DFT results

sodium nickel oxide in P2<sub>1</sub>/c, +4.5% [100]/[010] shear strain by LDA -> mean density of states in a window of roughly ±0.2 eV centred on E<sub>F</sub> 0.310 states/eV per atom, degree of spin polarisation around E<sub>F</sub> 68.52 %, highest spin magnetic moment among all atomic sites 0.675 μB [experimental value: unstrained NaNiO2 (monoclinic Jahn-Teller distorted layered structure, C2/m): ordered moment = 1 μB (powder, for Ni, neutron diffraction)]